{"compound": "V₅O₁₂", "space_group": "P1, No. 1", "method": "r2SCAN+U", "hole eff. mass (15° from [101]) [mₑ]": 2.3, "hole eff. mass (29° from [11̄1̄]) [mₑ]": 3.2, "hole eff. mass (19° from [110]) [mₑ]": 15}
{"compound": "Ir₉LaCa₂", "space_group": "R3̄m, No. 166", "method": "r2SCAN meta-GGA", "mean Bader atomic volume of calcium [Å³]": 12.3, "mean Bader atomic volume of lanthanum [Å³]": 18.8, "mean Bader atomic volume of iridium [Å³]": 19.0}
{"compound": "C₂₂H₂₂CuN₈O₄", "space_group": "P1̄, No. 2", "method": "r2SCAN+rVV10", "magnetization M [μ_B/atom]": 0.02}
{"compound": "In₂Au₈Cr", "space_group": "Immm, No. 71", "method": "r2SCAN meta-GGA", "chromium electric field gradient (V_zz) [×10²¹ V/m²]": -2.08, "asymmetry parameter of the electric field gradient at Cr": 0.42, "size of the Cr NMR quadrupolar coupling C_Q [MHz]": 7.53, "highest-frequency Cr NQR line [MHz]": 3.87, "indium electric field gradient (V_zz) [×10²¹ V/m²]": -9.83, "asymmetry parameter of the electric field gradient at In": 0.68}
{"compound": "BiNbZr₃", "space_group": "C2/m, No. 12", "method": "r2SCAN meta-GGA", "per-atom electron population of the occupied Zr(4d) states": 3.0, "barycentre of the filled part of the Zr 4d band referenced to the Fermi energy [eV]": -1.56, "per-atom electron population of the occupied Nb(4d) states": 4.3, "barycentre of the filled part of the Nb 4d band referenced to the Fermi energy [eV]": -1.53, "per-atom electron population of the occupied Bi(6s) states": 1.6, "barycentre of the filled part of the Bi 6s band referenced to the Fermi energy [eV]": -11.49}
{"compound": "Bi2S3", "space_group": "R-3c", "method": "r2SCAN+rVV10", "m_e* in the ab plane [mₑ]": 0.31, "m_e*[001] [mₑ]": 0.33, "experimental value": "Bi2S3 (Pnma): electron mass 0.76 m_e (polycrystal, 3.4e+19 carriers per cm³, 295 K)"}
{"compound": "C₅H₆OS", "space_group": "P2₁/c, No. 14", "method": "r2SCAN+rVV10", "energy separation ΔE to the next valence band [eV]": 0.00}
{"compound": "Ga₄Ag₂Mg", "space_group": "Imm2, No. 44", "method": "r2SCAN meta-GGA", "σ_abs/V for a small spherical nanoparticle in water at λ = 400–700 nm [μm²/μm³]": 9.7, "σ_abs/V for a small spherical nanoparticle in water at λ = 700–1350 nm [μm²/μm³]": 1.9}
{"compound": "Ac2Pu2O7", "space_group": "Fd-3m", "method": "HSE06 hybrid DFT", "calculated electronic band gap [eV]": 3.11}
{"compound": "Na₂HF", "space_group": "R3̄m, No. 166", "method": "r2SCAN meta-GGA", "mean atoms-in-molecules (AIM) charge on Na [e]": 0.86, "mean atoms-in-molecules (AIM) charge on H [e]": -0.81, "mean atoms-in-molecules (AIM) charge on F [e]": -0.91}
{"compound": "GaSbTe₃", "space_group": "P2₁/m, No. 11", "method": "r2SCAN+rVV10", "cell volume per atom [A^3/atom]": 33.2}
{"compound": "WTa₃SeS₇", "space_group": "R3m, No. 160", "method": "r2SCAN+rVV10", "shear modulus μ [GPa]": 34.5, "modulus of elasticity [GPa]": 85.6, "Poisson's ratio (μ)": 0.24, "density [g cm⁻³]": 7.31, "inverse volume compressibility [GPa]": 40.0, "universal anisotropy index A^U": 5.4}
{"compound": "TiFeMgO₄", "space_group": "P4₁, No. 76", "method": "r2SCAN+U", "per-atom electron population of the occupied Fe(3d) states": 6.2, "mean energy of the filled iron 3d states measured from the valence band edge [eV]": -3.50, "per-atom electron population of the occupied Ti(3d) states": 1.9, "mean energy of the filled titanium 3d states measured from the valence band edge [eV]": -5.02, "per-atom electron population of the occupied O(2p) states": 5.2, "mean energy of the filled oxygen 2p states measured from the valence band edge [eV]": -4.22}
{"compound": "HfMn5Al7", "space_group": "Imm2", "method": "r2SCAN meta-GGA", "logarithmic volume derivative of the magnetic moment": 1.65, "inverse volume compressibility [GPa]": 102}
{"compound": "Ga₉In₃Au₂", "space_group": "Immm, No. 71", "method": "r2SCAN meta-GGA", "formation energy per atom [eV atom⁻¹]": -0.01}
{"compound": "Pt₃Pd₇", "space_group": "C2/m, No. 12", "method": "r2SCAN meta-GGA", "magnetization M [μ_B/atom]": 0.36}
{"compound": "MgMn6O12", "space_group": "Cc", "method": "r2SCAN+U", "electron effective mass along b [mₑ]": 5.2, "electron mass in a direction 26° away from the perpendicular to the b–c plane [mₑ]": 12, "m_e* at 7° from [101̄] [mₑ]": 37}
{"compound": "Pt₉Ti₂Zr", "space_group": "P4/mmm, No. 123", "method": "r2SCAN meta-GGA", "Drude plasma frequency [eV]": 2.03, "rms band velocity at the Fermi level [×10⁵ m/s]": 3.97, "ρ·λ [×10⁻¹⁶ Ω m²]": 57.1, "minimum unscreened plasma frequency [eV]": 1.71, "largest intraband plasma frequency [eV]": 2.17, "product of resistivity and electron mean free path along the most favourable axis [×10⁻¹⁶ Ω m²]": 55.9}
{"compound": "Ho2Zn17", "space_group": "P63/mmc", "method": "r2SCAN meta-GGA", "5d-projected local density of states at the Fermi level per eV per holmium atom": 0.75, "3d-projected local density of states at the Fermi level per eV per zinc atom": 0.006}
{"compound": "V2Ir9Cu", "space_group": "P4/mmm", "method": "r2SCAN meta-GGA", "mean imaginary part of the interband dielectric function from 800 to 2500 nm": 73}
{"compound": "Ca₂MgMn₂O₈·2H₂O", "space_group": "P1̄, No. 2", "method": "r2SCAN+U", "magnetization M [μ_B/atom]": 0.00}
{"compound": "KHgC₂N₂I", "space_group": "Cmcm, No. 63", "method": "r2SCAN + spin-orbit coupling", "spin splitting ΔE_VB [meV]": 0.00, "valence-band spin-splitting coefficient α [eV Å]": 0.00, "conduction-band spin splitting [meV]": 0.00, "CB spin-splitting coefficient α [eV Å]": 0.00}
{"compound": "C₁₂H₁₄Cl₂N₂Sn", "space_group": "P2₁/c, No. 14", "method": "r2SCAN+rVV10", "pressure derivative of the band gap [meV/GPa]": -36.9, "calculated band gap volume deformation potential [eV]": 0.44, "calculated direct band gap deformation potential ∂E_g,dir/∂ln V [eV]": 0.33, "inverse volume compressibility [GPa]": 11.8}
{"compound": "CdPdEu", "space_group": "Pnma, No. 62", "system": "Eu-151 Mossbauer data", "method": "r2SCAN meta-GGA", "Eu IS vs. EuF₃ [mm/s]": -6.6, "Eu quadrupole coupling constant [mm/s]": 7.47, "europium electric field gradient (V_zz) [×10²¹ V/m²]": 5.94, "asymmetry parameter of the electric field gradient at Eu": 0.44}